formula, symmetry, system, method, remark, result, measured
chalcopyrite AgGaS2, I-42d, -, N12, -, lowest optical phonon at the zone centre (negative if imaginary) 41.75 cm⁻¹; mean electronic relative permittivity 6.345; long-wavelength refractive index (mean over directions) 2.519, "electronic permittivity = 5.7 (chalcopyrite), refractive index = 2.4 (chalcopyrite)"
CaSrBaF6, #44, -, DFT-HSE06, doubtful: it includes the strain energy of another functional's geometry, energy of mixing from Ba2CaF6 and Sr2CaF6 in the Immm structure 9.003 meV/atom, -
Nb2TiCN2, #164, -, WC, -, volume 10 Å³/atom, -
Cd3ZnBa2O6, #5, -, r²SCAN+D3(BJ)-ATM, -, energy of formation -1.8 eV/atom, -
MoHf2N, #71, -, TM, -, density of states within about 0.2 eV of the Fermi level 0.657 states/eV per atom; mean Fermi velocity 2.929 10⁵ m/s, -
GeSn2S2Se4, P3m1, -, r²SCAN+rVV10, -, density 5.275 g/cm³; mean distance to the nearest neighbour 2.616 Å; lattice constant a 3.696 Å; mean distance from the Ge site to its 6 nearest neighbours 2.589 Å, -
CdNa2F6, #225, -, DFT-r2SCAN, -, volume 14 Å³/atom, -
WLaN3, #6, -, DFT-PBEsol, -, mean distance from the La site to its 6 nearest neighbours 2.664 Å, -
PbSn8Si, #82, on the lattice of Sn8GeSi, DFT-r2SCAN, -, lowest optical phonon at the zone centre (negative if imaginary) 44.53 cm⁻¹, -
IrLaSiC, #129, -, DFT-PBEsol, -, energy of formation -0.6 eV/atom, -
TaCo3S4, P-43m, on the lattice of VCo3S4, DFT-r2SCAN, -, mean distance to the nearest neighbour 2.254 Å; mean distance from the Ta site to its 4 nearest neighbours 2.315 Å, -
ZnHf2N, #166, -, optB88-vdW, -, energy of formation -1.1 eV/atom, -
Al3Ag2La, #191, -, DFT-PBEsol, without LO-TO splitting, top optical phonon 382 cm-1, -
Ni2CoFe, #123, "+2% biaxial strain in the (001) plane, other dimensions held", DFT (LDA), -, "density of states within about 0.2 eV of the Fermi level 0.886 states/eV per atom; mean Fermi velocity 2.923 10⁵ m/s; spin polarisation near the Fermi level -51.12 %; largest spin moment on one atom 2.587 μB; energy relative to the unstrained cell 13.07 meV/atom; mean in-plane stress, positive in tension 9.837 GPa", -
Cr2O3, R-3c, -, AM05, not the ground state, net moment 1.2 μB/atom, -
Al4PAs2Sb, #111, -1.2% uniaxial strain along [110], GAM, -, calculated smallest direct gap 0.958 eV, -
Ra3Sr3S5O, Cm, -, DFT-r2SCAN, -, hole mass (harmonic mean over directions) 0.724 m_e; highest zone-centre vibration of the computed cell 258.2 cm⁻¹; energy of mixing from RaSrS2 and RaSrO2 in the R-3m structure 61.47 meV/atom, -
ottemannite Sn2S3, #62, -0.5% biaxial strain in the (001) plane, DFT (LDA), -, "energy relative to the unstrained cell 0.270 meV/atom; mean in-plane stress, positive in tension -0.398 GPa", -
BiAu3Se4, #12, -, AM05, -, density of states within about 0.2 eV of the Fermi level 0.279 states/eV per atom, -
CdLiPTe4, #82, -, DFT-HSE06, -, lattice constant a 6.743 Å; lattice constant c 10.57 Å; density 4.565 g/cm³; mean distance to the nearest neighbour 2.554 Å; shortest distance from Cd to its first shell of neighbours 2.840 Å; longest distance from Cd to its first shell of neighbours 2.840 Å, -
Nb4C2SeSTe2, #8, +0.5% biaxial strain in the (100) plane, rVV10, -, "density of states within about 0.2 eV of the Fermi level 0.199 states/eV per atom; energy relative to the unstrained cell 0.708 meV/atom; mean in-plane stress, positive in tension 1.234 GPa", -
SeO2, #15, -, rev-vdW-DF2, without LO-TO splitting, top optical phonon 707 cm-1, -
rock-salt YN, Fm-3m, -, DFT-PBEsol, without LO-TO splitting, top optical phonon 185 cm-1, -
CdAlInS4, I-4, -, mBEEF, -, energy of formation -0.8 eV/atom, -
MnHgBeTe3, #44, -, DFT-PBEsol, not the ground state; without LO-TO splitting, top optical phonon 430 cm-1, -
YInO3, Pnma, at 6 GPa, DFT-PBEsol, -, static permittivity 40, "YInO3 (hexagonal, P63cm) at ambient pressure: static permittivity = 10 (298 K, impedance analysis)"
L12 Ni3Ge, Pm-3m, -0.8% uniaxial strain along [111], r²SCAN-L, -, volume 11 Å³/atom, -
Cu2TiGe, #123, -, rev-vdW-DF2, -, volume 14 Å³/atom, -
stannite SnCdCu2Se4, -, -, PET-OMat-S+D3(BJ) (machine-learned potential), -, volume 24 Å³/atom, volume = 24.26 Å³/atom (diffraction)
Pb4CdSnSe6, P-3m1, -, PET-MAD-S 1.6 (machine-learned potential), -, lowest optical phonon at the zone centre (negative if imaginary) 26.60 cm⁻¹, -
HgB2Si8N8, #164, -, DFT (LDA), -, energy of formation 1.0 eV/atom, -
Zr2AgAl, P4/mmm, +0.5% uniaxial strain along [110], DFT-r2SCAN, -, mean transverse strain -0.163 %, -